Within HSE06, B$_2$Al$_2$P$_3$Sb (space group Cm) is found to have a calculated minimum direct energy gap of 1.408 eV, a G$_{VRH}$ of 73.07 GPa, a polycrystalline Young's modulus (Hill) of 178.4 GPa, a Hill-averaged Poisson ratio of 0.221, a theoretical Vickers hardness (H$_v$, empirical model) of 11.03 GPa and a longitudinal sound velocity v$_l$ (polycrystalline) of 7.683 km/s.

Within M11, LiAgHgSiSe$_4$ (space group Pc) is found to have a calculated minimum direct energy gap of 6.006 eV.

Rb$_2$AsSnH (space group P2$_1$/m) was studied in SG4, where its calculated minimum direct energy gap equals 0.446 eV.

Within HSE06+D3(BJ), TlGeS$_3$ (space group P$\bar{3}$1m) is found to have a calculated minimum direct energy gap of 1.784 eV.

Cs2PdF3Cl (space group Amm2) was studied in DD-r2SCANH, where its calculated minimum direct energy gap equals 6.624 eV.

Within r2SCANh, X2-Y$_2$SiO$_5$ (+2% biaxial strain in (001), no Poisson relaxation) is found to have a calculated minimum direct energy gap of 6.090 eV. In the lab, unstrained Y2SiO5 (C2/c) shows an optical gap of 6.69 eV (8 K).

Within HSE06, Sn2BiInSe2S3 (space group Cm) is found to have a calculated minimum direct energy gap of 0.646 eV and a median energy of optical excitations of 2.249 eV.

Mg$_3$Nb$_6$O$_{11}$ (space group P$\bar{3}$m1) (+1.5% biaxial strain in (10$\bar{1}$0), no Poisson relaxation) was studied in LC-ωPBE, where its calculated minimum direct energy gap equals 6.754 eV.